Benchmark for LuRh3B (Pm-3m)

### Lattice constant a
| source | value | notes |
|---|---|---|
| DFT-PBE | 4.174 Å | calculated |
| DFT-PBEsol | 4.121 Å | calculated |
| expt. | 4.137 Å | diffraction |
| expt. | 4.12 Å | diffraction |
| expt. | 4.126 Å | powder |

### Volume
| source | value | notes |
|---|---|---|
| DFT (LDA) | 13.72 Å³/atom | calculated |
| PET-OMat-S (machine-learned potential) | 14.42 Å³/atom | calculated |
| DFT-PBEsol | 14 Å³/atom | calculated |
| SevenNet-l3i5 (machine-learned potential) | 14.58 Å³/atom | calculated |
| DFT-PBE | 14.52 Å³/atom | calculated |
| r²SCAN+rVV10 | 14.07 Å³/atom | calculated |
| vdW-DF | 15.1 Å³/atom | calculated |
| DFT-r2SCAN | 14.21 Å³/atom | calculated |
| PET-OMAD-S (machine-learned potential) | 14.02 Å³/atom | calculated |
| expt. | 13.99 Å³/atom | diffraction |
| expt. | 14.16 Å³/atom | diffraction |